Be2ClF7 in Cc by the Bethe-Salpeter equation for an X-ray absorption spectrum (on r2SCAN's bands) => cross-section at the first peak of the Cl K edge by the Bethe-Salpeter equation 1.26 Mb
GaAlN2 in Pmc21, wavelength: 193, thickness: 2000, diameter: 80, bias: 5, gap: HSE06, bands: semilocal by AMSET (on r2SCAN's bands) => mobility of electrons in the photodiode 955.8 cm²/(V s), mobility of holes in the photodiode 42.2 cm²/(V s)
MnNi4O5 in R-3m by r2SCAN+U => calculated least direct gap 2.89 eV
La3N4ORu in P4/mbm by r2SCAN+rVV10 (remark: the magnetic order is undecided) => net moment 0.00 μB/atom
F3O3Ta2 in Pm-3m by DFT-r2SCAN (remark: the magnetic order is undecided) => net moment 0.00 μB/atom
PbPtTi6 in Pm-3 by DFT-r2SCAN (remark: the magnetic order is undecided) => net moment 0.00 μB/atom
Bi3S4 in R-3m, start: r²SCAN by G0W0 from r2SCAN => lifetime of electrons at 2 eV by G0W0 3.3 fs, inelastic mean free path of electrons at 2 eV by G0W0 1.5 nm, lifetime of holes at 2 eV by G0W0 19.0 fs, inelastic mean free path of holes at 2 eV by G0W0 4.5 nm, inelastic mean free path of electrons at 5 eV by G0W0 1.9 nm
ZnSi2Se in R3m, temperature: 300, grain: 20 by Boltzmann equation in PET-MAD, on a structure that the potential relaxed and DFT didn't => mean lattice thermal conductivity in grains of 20 nm at 300 K by the Boltzmann equation in a learned potential 6.19 W/(m K)
Mg4HfN4 in P2/m by DFT-HSE06 => calculated least direct gap 2.41 eV
3R-S2W, temperature: 300 by HSE06+D3 => lattice thermal conductivity along c at 300 K by the Boltzmann equation in HSE06 7.31 W/(m K); vs expt.: S2W (P63/mmc): thermal conductivity 1.7 W/(m K) (along c, 295 K)
O3PbTi in Cmcm by DFT-HSE06 => calculated band gap 3.08 eV
Cu3NiO6Pd2 in Pmna by DFT-r2SCAN => calculated least direct gap 1.00 eV
AgY in Cmcm by G0W0 from r2SCAN => lifetime of electrons at 2 eV by G0W0 3.1 fs, inelastic mean free path of electrons at 2 eV by G0W0 1.2 nm, inelastic mean free path of electrons at 5 eV by G0W0 0.3 nm, lifetime of holes at 2 eV by G0W0 2.7 fs, inelastic mean free path of holes at 2 eV by G0W0 1.4 nm
GaInSe2 in P-6m2 by HSE06+D3 => calculated least direct gap 1.30 eV, density 5.51 g/cm³, energy above competing phases 24 meV/atom
Cu2S4Sn in R-3m by DFT-r2SCAN => bulk modulus 78 GPa
kagome-staircase Ni3O8V2(111) surface by r2SCAN+U => surface energy 1.15 J/m2